{"formula": "CoFe2N3", "sg": "Imm2", "xc": "r2SCAN", "volume [Å³/atom]": 10.5}
{"formula": "Be5C2N6", "sg": "C222", "xc": "HSE06", "volume [Å³/atom]": 6.1}
{"formula": "Hg3MoO6", "sg": "R-3", "xc": "r2SCAN+U", "volume [Å³/atom]": 15.5}
{"formula": "BaLa4Si3O13", "sg": "P-3", "xc": "r2SCAN", "volume [Å³/atom]": 14.5}
{"formula": "LiZr4Rh4Cu3Sn4", "sg": "P-43m", "xc": "r2SCAN+rVV10", "volume [Å³/atom]": 16.6}
{"formula": "LiI", "sg": "I4/mmm", "xc": "r2SCAN+D4", "volume [Å³/atom]": 27.6, "experiment": "LiI (Fm-3m): volume 27.00 Å³/atom (diffraction)"}
{"formula": "In2SnSe3", "sg": "P-3m1", "xc": "r2SCAN+rVV10", "volume [Å³/atom]": 25.5}
{"formula": "Ti3C2S", "sg": "P63/mmc", "xc": "r2SCAN", "volume [Å³/atom]": 11.7}
{"formula": "InAl4As5", "sg": "C2221", "xc": "r2SCAN+rVV10", "volume [Å³/atom]": 23.7}
{"formula": "Ta2BN", "sg": "Cmcm", "xc": "r2SCAN", "volume [Å³/atom]": 10.9}
{"formula": "τ-boride Ti2Co21B6", "xc": "r2SCAN", "volume [Å³/atom]": 9.7}
{"formula": "WZ AlAs", "xc": "HSE06", "volume [Å³/atom]": 23.0, "experiment": "AlAs (F-43m): volume 22.67 Å³/atom (diffraction)"}
{"formula": "Nb3O7F", "sg": "Cm", "xc": "HSE06", "volume [Å³/atom]": 14.4}
{"formula": "TlAgCd2Te4", "sg": "Pmn21", "xc": "r2SCAN+rVV10", "volume [Å³/atom]": 34.6}
{"formula": "SrMg2O3", "sg": "Immm", "xc": "r2SCAN0", "volume [Å³/atom]": 12.0}
{"formula": "CsAsO3", "sg": "Pna21", "xc": "r2SCAN", "volume [Å³/atom]": 21.9}